{"compound": "tetragonal Sr2NiO2Cl2", "space_group": "#139", "system": "transition: Néel", "method": "r2SCAN+U fit to orders", "Curie-Weiss temperature by the fit to orders [K]": -436, "magnon bandwidth by the fit to orders [meV]": 88, "magnon speed by the fit to orders [km/s]": 37.7}
{"compound": "monoclinic Na2FeIO6", "space_group": "#14", "method": "r2SCAN meta-GGA", "formation energy [eV per atom]": -1.22}
{"compound": "ScZrCoZn", "space_group": "F-43m", "method": "DFT (PBE)", "density [g/cm³]": 6.28, "cohesive energy [eV/atom]": 4.40, "states at Fermi level [per eV per atom]": 0.61}
{"compound": "monoclinic LuUF6", "space_group": "#11", "method": "r2SCAN meta-GGA", "theoretical least direct gap [eV]": 1.47}
{"compound": "tetragonal La2MnO4", "space_group": "#139", "method": "r2SCAN+rVV10", "remark": "the magnetic order is undecided", "largest atomic moment [μB]": 3.67, "magnetisation [T]": 0.55, "size of the spin polarisation at Fermi level [%]": 29, "lead of parallel spins over the best other order [meV per magnetic atom]": 1}
{"compound": "monoclinic BaSbP", "space_group": "#11", "method": "r2SCAN+rVV10", "net magnetic moment [μB per atom]": 0.00}
{"compound": "rhombohedral lanthanum cobalt manganite", "space_group": "#148", "method": "r2SCAN+U", "net magnetic moment [μB per atom]": 0.60, "measured": "La2CoMnO6 (P21/c): saturation moment per atom 0.568 μB (powder, 5 K, vibrating-sample magnetometry at 5 T)"}
{"compound": "orthorhombic Na2LiGaAs2", "space_group": "#64", "method": "GW (G0W0@r2SCAN)", "theoretical band gap [eV]": 1.85}
{"compound": "orthorhombic RbLiBr2", "space_group": "#63", "method": "HSE06 hybrid DFT", "theoretical least direct gap [eV]": 5.58}
{"compound": "Pd2PbBi", "space_group": "Cmc21", "method": "r2SCAN meta-GGA", "net magnetic moment [μB per atom]": 0.00}
{"compound": "cubic cesium antimonide", "space_group": "#225", "method": "HSE06 hybrid DFT", "theoretical least direct gap [eV]": 1.72, "measured": "Cs3Sb (alloy, Fd-3m): band gap 1.6 eV (300 K)"}
{"compound": "monoclinic AgAuIn2Se4", "space_group": "#7", "method": "HSE06 hybrid DFT", "theoretical band gap [eV]": 1.76}
{"compound": "rhombohedral holmium oxyhydroxide", "space_group": "#160", "method": "r2SCAN+rVV10", "remark": "4f moments left out", "net magnetic moment [μB per atom]": 0.00}
{"compound": "HgPd2Se3", "space_group": "P-3m1", "method": "r2SCAN+rVV10", "density [g/cm³]": 8.71, "cohesive energy [eV/atom]": 3.33, "states at Fermi level [per eV per atom]": 0.139}
{"compound": "triclinic CsWOF5", "space_group": "#1", "method": "HSE06+D3", "theoretical band gap [eV]": 6.14}
{"compound": "monoclinic CdMnWI7", "space_group": "#5", "method": "r2SCAN+U+rVV10", "volume [Å³ per atom]": 36.6}
{"compound": "orthorhombic LaO(O3)", "space_group": "#54", "method": "r2SCAN+rVV10", "formation energy [eV per atom]": -1.80}
{"compound": "Cr2PtAu", "space_group": "I4/mmm", "method": "DFT (PBE)", "net magnetic moment [μB per atom]": 0.00}
{"compound": "orthorhombic CdGa4Sb4Te", "space_group": "#44", "method": "r2SCAN meta-GGA", "net magnetic moment [μB per atom]": 0.00}
{"compound": "half-Heusler lithium zinc antimonide", "method": "HSE06 hybrid DFT", "formation energy [eV per atom]": -0.45}
{"compound": "tetragonal ScCuAuSi2", "space_group": "#119", "system": "without spin polarization", "method": "r2SCAN meta-GGA", "theoretical band gap [eV]": 0.00}
{"compound": "monoclinic Rb2KLuBr6", "space_group": "#14", "method": "r2SCAN+rVV10", "density [g/cm³]": 4.19, "energy above competing phases [meV/atom]": 9, "cohesive energy [eV/atom]": 3.66}
{"compound": "orthorhombic zinc silicon arsenide", "space_group": "#33", "method": "r2SCAN meta-GGA", "net magnetic moment [μB per atom]": 0.00}
{"compound": "rhombohedral LiMgRhCl6", "space_group": "#146", "system": "element: Li", "method": "r2SCAN meta-GGA", "mean binding energy of the Li [eV per atom]": 4.48, "mean voltage for removing all the Li [V]": 4.48, "swelling with the Li, against the emptied crystal [%]": 4.8, "energy above rivals with all the Li removed [meV per atom]": 47, "mean voltage of taking out all its Li [V]": 4.48}
{"compound": "tetragonal Ba6MnHg2Ge", "space_group": "#129", "method": "r2SCAN meta-GGA", "formation energy [eV per atom]": -0.41}
{"compound": "monoclinic VP2O7", "space_group": "#15", "method": "DFT (PBE)", "volume [Å³ per atom]": 13.2, "measured": "volume 12.21 Å³/atom (diffraction)"}
{"compound": "monoclinic Ba2BiNpO6", "space_group": "#12", "method": "r2SCAN meta-GGA", "largest atomic moment [μB]": 1.85, "magnetisation [T]": 0.00, "lead of parallel spins over the best other order [meV per magnetic atom]": -5}
{"compound": "Sr2LuNbO6 double perovskite", "method": "HSE06 hybrid DFT", "theoretical least direct gap [eV]": 4.95, "density [g/cm³]": 6.52, "energy above competing phases [meV/atom]": -42}
{"compound": "tetragonal ZrTa8Se", "space_group": "#129", "method": "DFT (PBE)", "net magnetic moment [μB per atom]": 0.00}
{"compound": "SiH4", "space_group": "I-43m", "method": "r2SCAN+D4", "lattice energy [kJ/mol]": 16.3}
{"compound": "AgBS2", "space_group": "I-42d", "method": "r2SCANh", "formation energy [eV per atom]": -0.35}
{"compound": "monoclinic vanadium phosphorus trisulfide", "space_group": "#12", "method": "HSE06 hybrid DFT", "theoretical band gap [eV]": 2.78}